First-principles data

wurtzite magnesium sulfide by GGA-PBEsol -> polycrystalline shear modulus in the Voigt-Reuss-Hill approximation 17.74 GPa, polycrystalline Young's modulus (Hill) 48.28 GPa, elastic stiffness coefficient c11 84.47 GPa, elastic stiffness coefficient c12 49.91 GPa, elastic stiffness coefficient c13 43.80 GPa
TiSiC2 [P3m1] by PET-MAD-S 1.6 (machine-learned potential) (remark: doubtful) -> κ_l,avg (300 K) 112.0 W m-1 K-1, lattice thermal conductivity perpendicular to the c axis at 300 K 118.8 W m-1 K-1, c-axis κ_lat at 300 K 98.24 W m-1 K-1, Tr(κ_L)/3 at 300 K with zero isotopic mass variance 122.0 W m-1 K-1
lead titanate [P4mm, No. 99], 12 GPa by GGA-PBEsol -> unit-cell edge length a 3.838 Å, c-axis length 3.875 Å, ρ 8.817 g cm⁻³, nearest-neighbor distance averaged over all atoms 2.023 Å, shortest center-to-vertex distance in the Pb coordination polyhedron 2.596 Å, maximum first-shell bond length around lead 2.718 Å [experimental value: PbTiO3 (P4mm) at ambient pressure: density = 7.9 g/cm³ (single crystal); PbTiO3 (tetragonal perovskite, P4mm) at ambient pressure: a = 3.902, c = 4.156 Å (single crystal, 298 K, neutron diffraction)]
ScPd2Al [Fm-3m, No. 225], with the lattice vectors of ScAg2Al by GGA-PBEsol -> density of states within about 0.2 eV of the Fermi energy 0.515 states/eV per atom, mean Fermi velocity ⟨v_F⟩ 6.131 10⁵ m/s
LiMgPdCd [F-43m] by GGA-PBEsol -> incompressibility 76 GPa
cristobalite-type boron arsenate, 9 GPa by PBE0@PBE -> computed lowest direct band-gap energy E_dir 7.957 eV
Zr3WN4 [Pm-3m, No. 221] by DFT-LDA -> density of states within about 0.2 eV of the Fermi energy 0.478 states/eV per atom
Ti3AlGe [Pm-3m] by PET-MAD-S 1.6 (machine-learned potential) -> polycrystalline shear modulus in the Voigt-Reuss-Hill approximation 28.83 GPa, polycrystalline Young's modulus (Hill) 78.41 GPa, elastic stiffness coefficient c11 254.5 GPa, elastic stiffness coefficient c12 12.58 GPa, elastic stiffness coefficient c44 4.17 GPa, isotropic Poisson ratio (VRH) 0.360
alpha-GeTe [R3m], +1.5% biaxial strain in the (0001) plane by rSCAN -> atomic volume 28.3 Å^3/atom [experimental value: unstrained GeTe (Fm-3m): volume = 27.16 Å³/atom (diffraction)]
Hf2Pd [I4/mmm, No. 139], -1% (001) biaxial strain by SevenNet-0 (machine-learned potential) -> strain energy 1.476 meV per atom, average in-plane stress (tensile positive) -1.185 GPa
rock-salt rubidium bromide [Fm-3m, No. 225] by GGA-PBE -> incompressibility 12 GPa [experimental value: bulk modulus = 13.7 GPa (295 K, average of room-temperature measurements in Landolt-Börnstein)]
TlYTe2 [R-3m, No. 166], with the lattice vectors of KYTe2 by DFT-LDA (remark: doubtful: the gap is so narrow that the bands may be inverted) -> hole effective mass (harmonic mean over directions) 0.175 m0
Sc3InN4 [R-3m, No. 166] by DFT-LDA -> atomic volume 11.3 Å^3/atom
Pt2GeSi [P4mm, No. 99] by MACE-MPA-0 (machine-learned potential) -> ΔH_f -0.47 eV atom⁻¹
InSn3 [I4/mmm, No. 139] by r2SCAN meta-GGA (remark: doubtful) -> atomic volume 27.1 Å^3/atom
TiW3Al2C2 [P3m1] by GGA-PBEsol -> lowest Γ-point phonon frequency excluding acoustic modes (imaginary reported as negative) 65.09 1/cm, ρ_ab (phonon-limited, 300 K) 21.23 micro-ohm cm, e-ph resistivity at 300 K (I ∥ c) 158.5 micro-ohm cm, electron-phonon mass enhancement parameter λ 0.390, 300 K electron mean free path 5.800 nm
cubic aluminum arsenide by r2SCAN meta-GGA -> atomic volume 22.9 Å^3/atom [experimental value: volume = 22.67 Å³/atom (diffraction)]
SnCdSe2 [R-3m, No. 166] by GGA-PBEsol -> atomic volume 24.4 Å^3/atom
AgAl3 [Cmmm, No. 65] by GGA-PBEsol -> incompressibility 93 GPa
NbMo3 [Fm-3m] by r2SCAN meta-GGA -> density of states within about 0.4 eV of the Fermi energy 0.492 states/eV per atom
TaNbN2 [Pmm2, No. 25] by PET-OMat-S (machine-learned potential) -> incompressibility 331 GPa
BAlN2 [R3m, No. 160] by GGA-PBEsol -> computed energy gap 3.01 eV
In3NP2 [P3m1] by r2SCAN meta-GGA -> computed energy gap 0.00 eV
TiNbN [P3m1, No. 156] by r2SCAN meta-GGA -> density of states within about 0.2 eV of the Fermi energy 0.266 states/eV per atom, mean Fermi velocity ⟨v_F⟩ 3.314 10⁵ m/s